SnSb3 (space group Pmm2) | BEEF-vdW | cell volume per atom 32.5 Å³/atom
ZnHgSeTe (space group Cm, #8) | r²SCAN | cell volume per atom 28.9 Å³/atom
Ti3Ir2PdGaAl2 (space group Amm2, #38) | GAM (remark: doubtful: it relaxed to a cell whose proportions differ from the given one's by over 8%) | cell volume per atom 15.2 Å³/atom
TlHSe (space group I4mm, #107) | vdW-DF2 | cell volume per atom 29.6 Å³/atom
RhAl7 (space group P4/mmm, #123) | r2SCAN-L | cell volume per atom 15.0 Å³/atom
SiSSe (space group Ima2, #46), at 8 GPa | LDA | cell volume per atom 19.2 Å³/atom
Ga2AlP2As (space group I-4m2, #119) | PET-OMat-S (machine-learned potential) | cell volume per atom 21.8 Å³/atom
ZnInGaSe3Te (space group P1, #1) | SevenNet-l3i5 (machine-learned potential) | cell volume per atom 28.7 Å³/atom
TiPdGe (space group F-43m), +1.5% biaxial strain in the (110) plane | PET-OMat-S (machine-learned potential) | cell volume per atom 17.9 Å³/atom [experimental value: unstrained TiPdGe (P-62m): volume = 15.52 Å³/atom (293 K, diffraction)]
Rb2CdO2 (space group Ibam, #72) | HSE06 | cell volume per atom 21.5 Å³/atom
Hg3SbS4 (space group P-43m, #215) | r²SCAN | cell volume per atom 28.3 Å³/atom
rhombohedral Bi2Te3, +3% uniaxial strain along [11-20] | r2SCAN+rVV10 | cell volume per atom 35.3 Å³/atom [experimental value: unstrained Bi2Te3 (R-3m): volume = 33.87 Å³/atom (diffraction)]
Mg2Cu3PtZn6 (space group Imm2) | HSEsol | cell volume per atom 15.1 Å³/atom
Hg2Br3I (space group Cm, #8), at 2 GPa | LDA (remark: doubtful) | cell volume per atom 27.3 Å³/atom
SrCaTi2SnO8 (space group Cm, #8) | r²SCAN | cell volume per atom 13.4 Å³/atom
KScHf2O6 (space group Imm2) | PBEsol | cell volume per atom 12.6 Å³/atom
CsLiZnS2 (space group C2/c, #15) | LDA | cell volume per atom 21.7 Å³/atom
WNb (space group P4_2/mmc, #131) | optB88-vdW | cell volume per atom 17.2 Å³/atom
CsAu (space group P-6m2, #187) | PBEsol | cell volume per atom 44.0 Å³/atom [experimental value: CsAu (Pm-3m): volume = 38.60 Å³/atom (293 K, diffraction)]
InGa3P3Sb (space group R3m, #160), -0.5% biaxial strain in the (0001) plane | LDA | cell volume per atom 22.8 Å³/atom
NbCr2C2N (space group Amm2, #38) | rMS-RPBEl | cell volume per atom 9.2 Å³/atom
V3Nb5 (space group P4/mmm, #123) | HSE06 | cell volume per atom 16.1 Å³/atom
Pb3Ge2Si (space group P3m1, #156) | PET-OMat-S (machine-learned potential) | cell volume per atom 32.6 Å³/atom
Co4Ni4AsP3 (space group I4mm, #107) | r²SCAN | cell volume per atom 11.3 Å³/atom